FeAgO4 (space group I-4) / DFT (r2SCAN) / volume: 14 Å³ per atom
36H-SiC (space group P3m1), +3% uniaxial strain along [0001] / DFT-PBEsol / energy relative to the unstrained cell: 14.88 meV/atom / uniaxial stress, positive in tension: 15.12 GPa
CsHSe (space group P21/m) / vdW-DF2 / hole mass (harmonic mean over directions): 0.906 m_e
NaSn2Te3 (space group Immm) / DFT-PBEsol / formation energy: -0.4 eV per atom
layered lithium niobite, -1.2% [11-20] uniaxial strain / SevenNet-0 (machine-learned potential) / volume: 10 Å³ per atom [expt.: unstrained LiNbO2 (P63/mmc): volume = 9.66 Å³/atom (diffraction)]
Ru3Si2Y (space group P6/mmm) / optB88-vdW (remark: doubtful) / density of states within about 0.2 eV of the Fermi level: 0.917 states/eV per atom
Zr2VS4Se2 (space group P3m1), at 4 GPa / HSE06+D3(BJ) / net magnetic moment: 0.1 μB per atom
BiF6Tl (space group R-3) / DFT (r2SCAN) / bulk modulus: 17 GPa
ErMgNi4 (space group F-43m) / DFT-PBEsol / volume: 14 Å³ per atom
CoFe6NiPt2 (space group P4mm) / DFT (LDA) / net magnetic moment: 1.9 μB per atom
OS3Sc2Sr (space group Cmc21), biaxially strained by +2.25% in the (001) plane / hybrid DFT (HSE06) / calculated smallest direct gap: 2.513 eV / energy relative to the unstrained cell: 6.810 meV/atom / mean in-plane stress, positive in tension: 2.143 GPa
Ru3V (space group Pm-3m) / HISS / volume: 13 Å³ per atom
HfS4Se6Sn4 (space group P3m1), +2% (0001) biaxial strain, out-of-plane dimension fixed / GW (G₀W₀@PBE) / calculated band gap: 1.3 eV
IrMoO6Ru (space group P-3m1), pressure: 4 GPa / DFT (r2SCAN) / change in volume: -1.272 %
Ca4Mg4Si3Ge (space group I4mm), +0.5% biaxial strain in the (001) plane / hybrid DFT (HSE06) / lattice constant a: 6.234 Å / lattice constant c: 14.58 Å / density: 2.429 g/cm³ / mean distance to the nearest neighbour: 2.876 Å / shortest distance from Mg to its first shell of neighbours: 2.764 Å / longest distance from Mg to its first shell of neighbours: 3.351 Å
Ge2N2O (space group Cmc21), +2.25% shear deformation between [100] and [010] / DFT (LDA) / mean electron effective mass: 0.32 electron masses
BeTe (space group F-43m), -1.2% uniaxial strain along [110] / GLLB-SC / hole mass (harmonic mean over directions): 0.306 m_e
LiYbTe2 (space group Imma) / PET-OMat-S (machine-learned potential) / volume: 28 Å³ per atom
CdHg2Se6Zn3 (space group Pmm2) / DFT (r2SCAN) / formation energy: -0.6 eV per atom
Cd3Hg2Se2Te3 (space group Cm) / MACE-MPA-0 (machine-learned potential) / shear modulus (Hill average): 12.92 GPa / Young's modulus (Hill average): 34.55 GPa / Poisson's ratio (Hill average): 0.337 / longitudinal speed of sound in a polycrystal: 2.919 km/s / transverse speed of sound in a polycrystal: 1.447 km/s / elastic Debye temperature: 148.6 K
NiP2Si (space group R3m) / BEEF-vdW (remark: doubtful: it includes the strain energy of another functional's geometry) / energy relative to the P-4m2 order: 27.63 meV/atom
CuF4Pt (space group Immm), -1.5% [100] uniaxial strain / PBEsol+DMFT / largest lasting moment of a d shell in the paramagnet: 0.957 μB / largest instantaneous moment of a d shell: 0.994 μB
Co3Hf2Re (space group P63/mmc) / DFT (LDA) / calculated band gap: 0.0 eV
AgCo6Ni (space group P4/mmm) / EAM (force field) / volume: 12 Å³ per atom